First-principles data

rhombohedral PtSr4O6 in R-3c, no. 167 was studied in GGA-PBEsol (remark: doubtful), where its electron band mass equals 2.23 m_e.
simple cubic silicon was studied in DFT-LDA, where its mean atomic volume equals 15.6 A^3/atom. Measurements on Si (Fd-3m) find a volume of 20.02 Å³/atom (diffraction).